Compound  Symmetry  System  Functional  Remark  Result  measured
In3Zn4La2Mg  C222, #21  silver dopant on an indium site (AgIn) (4-fold site), 1 out of 9  r²SCAN  -  substitution energy E_sub 0.94 eV  -
Sc4CdAg  Cmmm  -  DFT-LDA  doubtful: it includes the strain energy of another functional's geometry  mixing enthalpy with respect to I4/mmm Sc2Cd and I4/mmm Sc2Ag 14.20 meV atom⁻¹  -
CsNa2AgO2  Fmmm  -  HSE  -  volume per atom 19.3 Å3/atom  -
SnPt2STe5  Cm  -  r2SCAN+SOC  doubtful: it includes the strain energy of another functional's geometry  heat of formation -0.28 eV atom⁻¹  -
Pt4Pd4Rh  Cm, #8  -  r²SCAN  -  average distance d_avg from Pt to the 12 nearest atoms 2.765 angstrom; average distance d_avg from Pd to the 12 nearest atoms 2.765 angstrom  -
(001) Al2Fe8Si surface  C2/m, #12  5.3 Å thick layer  HSE  -  calculated band gap 0.00 eV  -
In2YBa  P4/mmm, #123  neutral barium vacancy (VBa), 32-atom supercell, elemental reference states  rev-vdW-DF2  doubtful: it includes the strain energy of another functional's geometry  ΔEf 1.81 eV  -
AgNiRu2  Cmmm, #65  -  HSE  -  DOS within ~0.4 eV of EF 0.834 states/eV per atom  -
(100) Ni5Ge surface  Cmmm, #65  10.6 Å thick layer  r²SCAN  -  WF 4.87 eV  -
Ca3Sr4  I4/mmm, #139  -  GGA-PBEsol  -  incompressibility 14 GPa  -
NbZrHf2S8  Pm, #6  neutral sulfur vacancy (VS) (site 1 of 8), 24-atom supercell, elemental reference states  HSE06+D3(BJ)  doubtful: it includes the strain energy of another functional's geometry  ΔEf 3.80 eV  -
Sn2Ca5Sb  Fmmm, #69  lead dopant on a tin site (PbSn), 1 out of 8  HSE  -  substitution energy E_sub 0.26 eV  -
MoWSe4  P-6m2, #187  iron dopant on a tungsten site (FeW), 1 out of 4  HSE  -  net spin magnetic moment per cell 2 μB; highest spin magnetic moment among all atomic sites 3.171 μB  -
Pt6HfSc  P4/mmm, #123  neutral platinum vacancy (VPt) (next to 4 Hf and 8 Pt), 32-atom supercell, elemental reference states  MACE-MPA-0 (machine-learned potential)  -  ΔEf 2.14 eV  -
(010) TlCs2Sb surface  Imm2, #44  9.4 Å thick layer  HSE  -  CBM depth below vacuum 1.78 eV  -
Au2KPSe4  I222, #23  -  evGW0@r2SCAN  -  calculated largest spacing between adjacent energy levels near the Fermi level 2.169 eV; calculated HOMO-LUMO gap 2.169 eV  -
CaRuO3  Pnma  (001) surface, 7.9 Å film  HSE  doubtful  WF 4.38 eV  -
fergusonite NbLuO4  -  Sb-for-Lu substitution, 1 of 4 replaced  HSE  -  cell parameter a 6.962 angstrom; b-axis length 10.92 angstrom; unit-cell parameter c 5.016 angstrom; avg. dopant–NN distance (8 neighbors) 2.419 angstrom; relative change in volume per atom 1.694 %  -
LaCoAl  Pbcm  Rh substituting for Co, 1 in 8  r2SCAN-L  -  DOS within ~0.4 eV of EF 0.740 states/eV per atom  -
MoIrSi  Pnma  -  r²SCAN  -  cell parameter a 6.209 angstrom; b-axis length 3.854 angstrom; unit-cell parameter c 7.079 angstrom  -
TiZrSi  P31m, #157  neutral silicon vacancy (VSi) (next to 6 Ti and 3 Zr), 27-atom supercell, elemental reference states  HSE  doubtful: it includes the strain energy of another functional's geometry  ΔEf 4.70 eV  -
TaTlF6  R-3m, #166  -  SevenNet-0 (machine-learned potential)  -  shear modulus (VRH average) 6.95 GPa; modulus of elasticity (Hill average) 18.69 GPa; C11 38.23 GPa; C12 22.21 GPa; C13 10.40 GPa; C33 25.83 GPa  -
WTaAs2  Amm2, #38  -  PET-OMAD-S (machine-learned potential)  -  isotropic aggregate VS 2.367 km s⁻¹; elastic-constant Debye temperature TD 312.3 K  -
indium phosphide (InP)  P4_2/mnm, #136  (100)-oriented surface, 7.2 Å thick layer  r²SCAN  -  ionization potential 5.45 eV  InP (F-43m): ionisation energy 5.65 eV ((100) face, cleaned and annealed surface, UV photoemission)
GaCoY  P31m, #157  -  r2SCAN+SOC  -  DOS within ~0.4 eV of EF 0.834 states/eV per atom  -
In4HgSe3  Pmn21  (110) surface, 12.0 Å film  HSE  -  calculated minimum direct band gap 0.750 eV  -
In4AuBa2Ge3  P-4m2, #115  -  rev-vdW-DF2  -  DOS within ~0.4 eV of EF 0.417 states/eV per atom  -
ZnCd3TeSe3  Cm, #8  -  GGA-PBEsol  -  heat of formation -0.53 eV atom⁻¹  -
Ga5InTe4S2  Cm, #8  ultrathin sheet, 2L  HSE06+D3(BJ)  doubtful  CBM depth below vacuum 3.72 eV  -
(11-20) ZnBeS2 surface  Cm, #8  7.2 Å thick layer  r²SCAN  -  ionization potential 6.56 eV  -
(010) SnLiBr3 surface  P2_1/m, #11  6.5 Å thick layer  optB88-vdW  -  calculated band gap 2.19 eV  -
hexagonal zinc telluride  P6_3mc, #186  germanium dopant on a zinc site (GeZn), 1 out of 18  HSE  -  calculated largest spacing between adjacent energy levels near the Fermi level 1.478 eV; calculated HOMO-LUMO gap 1.478 eV  ZnTe (P63mc): band gap 2.3 eV (nanostructure, micro-photoluminescence of single nanowires at room temperature)